DFT results

| crystal | space group | system | method | remark | computed VBM–CBM gap [eV] | experimental value |
|---|---|---|---|---|---|---|
| Ni₂Pt | C2/m, #12 | (010) face, 3.7-Å-thick slab | HSE | - | 0.00 | - |
| Ta3W5 | P4/mmm | (110) surface, 4.5 Å film | HISS | - | 0.00 | - |
| ThTlTe2Br | P21/m | (001) surface, 9.1 Å film | HSE | - | 2.47 | - |
| double perovskite OsFeCa₂O₆ | P2₁/c, #14 | (010) face, 11.0-Å-thick slab | HSE | doubtful | 1.66 | bulk OsFeCa2O6 (P21/c): band gap = 1.2 eV |
| RuV₂Ta | F-43m, #216 | - | GGA-PBEsol | - | 0.00 | - |
| Al₂ScSi₂ | P-3m1, #164 | (0001) face, 12.3-Å-thick slab | HSE12 | - | 0.00 | - |
| Ag3AuSe2 | R32 | - | HSE | doubtful | 0.60 | Ag3AuSe2 (I4132): band gap = 0.9 eV (powder, diffuse reflectance) |
| TiAsS₄ | P2/m, #10 | atomically thin sheet, 1 monolayer | LDA | - | 0.00 | - |
| TaSe₂ | R-3m, #166 | atomically thin sheet, 1 monolayer | rVV10 | - | 0.00 | bulk TaSe2 (phase not stated): band gap = 0 eV (a metal, no gap) |
| BAs | - | thin (110)-oriented layer, around 12 angstroms thick, outermost arsenic swapped out for antimony | r2SCAN+D3(BJ) | - | 0.00 | - |
| PdRhLaSi₂ | I-4m2, #119 | (100) face, 6.2-Å-thick slab | r2SCAN+SOC | - | 0.00 | - |
| CuHoAs₂ | P4/nmm, #129 | - | r2SCAN+SOC | - | 0.00 | - |